{"compound": "CdZrN2", "space_group": "P3m1", "method": "HSE06", "volume [Å³ per atom]": 13.8}
{"compound": "Rn", "space_group": "Im-3m", "method": "LDA+SOC", "volume [Å³ per atom]": 55.8}
{"compound": "Mn2IrCo2CuAl2", "space_group": "Fmm2", "method": "PBEsol", "volume [Å³ per atom]": 12.1}
{"compound": "PdGaCl6", "space_group": "P-1", "method": "PBEsol", "volume [Å³ per atom]": 20.9}
{"compound": "Ba2Ru3O8", "space_group": "C2/m", "system": "-2.4% (001) biaxial strain", "method": "PBEsol", "volume [Å³ per atom]": 14.2}
{"compound": "InZnVF6", "space_group": "P312", "system": "in the ferromagnetic phase", "method": "PBEsol", "volume [Å³ per atom]": 15.9}
{"compound": "Ir2NiSi2", "space_group": "P3m1", "method": "r2SCAN", "volume [Å³ per atom]": 14.9}
{"compound": "LaO3", "space_group": "Cmcm", "method": "r2SCAN", "volume [Å³ per atom]": 13.4}
{"compound": "Sc3Cu2Hg", "space_group": "P4/mmm", "method": "HSE06", "volume [Å³ per atom]": 18.8}
{"compound": "Cd7Cu", "space_group": "Fmmm", "method": "PBEsol", "volume [Å³ per atom]": 19.6}
{"compound": "tin(II) selenide (SnSe)", "space_group": "I4/m", "method": "PET-OMat-S (machine-learned potential)", "volume [Å³ per atom]": 35.8, "observed": "SnSe (Fm-3m): volume = 27.27 Å³/atom (diffraction)"}
{"compound": "TiRuRhAl", "space_group": "F-43m", "method": "r2SCAN", "volume [Å³ per atom]": 13.9}
{"compound": "TlYbBr3", "space_group": "Pm-3m", "method": "PBEsol", "remark": "doubtful: two programs disagree under PBEsol", "volume [Å³ per atom]": 33.5}
{"compound": "Pb2Sn2AsSb3", "space_group": "C2/m", "method": "PET-OMAD-S (machine-learned potential)", "volume [Å³ per atom]": 28.1}
{"compound": "MnAlB", "space_group": "C2/m", "system": "+1.2% (001) biaxial strain", "method": "HSE06", "volume [Å³ per atom]": 10.3}
{"compound": "Pd2Ir3Ni2", "space_group": "R3m", "method": "SevenNet-0 (machine-learned potential)", "volume [Å³ per atom]": 13.8}
{"compound": "Cd2ZnSe3", "space_group": "P3m1", "method": "r2SCAN", "volume [Å³ per atom]": 26.6}
{"compound": "Ga2Al8P4Sb5As", "space_group": "C2", "system": "+1% (001) biaxial strain", "method": "PBEsol", "volume [Å³ per atom]": 25.0}
{"compound": "W3Mo4", "space_group": "Fmm2", "system": "+1.6% [001] uniaxial strain", "method": "r2SCAN", "volume [Å³ per atom]": 15.9}
{"compound": "Ti5Ta", "space_group": "P-62m", "system": "-1.2% uniaxial strain along [0001]", "method": "HSE12s", "volume [Å³ per atom]": 17.3}
{"compound": "antimony tritelluride (Sb2Te3)", "space_group": "R-3c", "method": "r2SCANh", "volume [Å³ per atom]": 35.9, "observed": "Sb2Te3 (R-3m): volume = 31.97 Å³/atom (302 K, diffraction)"}
{"compound": "C2H2N2O", "space_group": "Pnma", "system": "1 GPa", "method": "rVV10", "remark": "doubtful: it relaxed to a cell whose proportions differ from the given one's by over 8%", "volume [Å³ per atom]": 10.1}
{"compound": "CaGa2", "space_group": "R-3m", "method": "r2SCAN", "volume [Å³ per atom]": 24.5}
{"compound": "Cu3PTe2S2", "space_group": "Pc", "method": "PBEsol", "volume [Å³ per atom]": 20.6}